First-principles data

| Formula | Space group | System | measured | Theory | Remark | Result |
|---|---|---|---|---|---|---|
| Ba3SrNi2As2O12 | P-4m2, #115 | - | - | hybrid DFT (HSE06) | - | computed band gap 0.00 eV |
| C13H16Ru | P-1, #2 | - | - | rVV10 | without LO-TO splitting | highest zone-center phonon frequency 3118 cm-1 |
| BaAgAl2 | R-3m, #166 | at the lattice parameters of BaAgZn2 | - | r2SCAN+SOC | - | density of states within about 0.2 eV of the Fermi level 0.787 states/eV per atom; mean Fermi velocity 3.894 10⁵ m/s |
| Pb2AgCuS2F2 | P-4m2, #115 | - | - | LAK | - | mean electron effective mass 0.68 m_e |
| Fe2TlSe2 | I4/mmm, #139 | - | - | r2SCAN-L | - | net magnetic moment 1.14 μB/atom |
| Mg7MnO8 | P4/mmm, #123 | uniaxially strained by +1% along [110] | - | DFT-PBEsol | - | largest spin moment on one atom 4.372 μB; energy relative to the unstrained cell 0.761 meV/atom; uniaxial stress, positive in tension 2.798 GPa |
| BaSe (barium selenide) | Pm-3m, #221 | - | BaSe (Fm-3m): volume 35.94 Å³/atom (diffraction) | PET-OMat-S+D3(BJ) (machine-learned potential) | - | volume 31.0 Å³/atom |
| Ge2TiSiO8 | Pmmm, #47 | - | - | vdW-DF3-opt2 | - | volume 9.4 Å³/atom |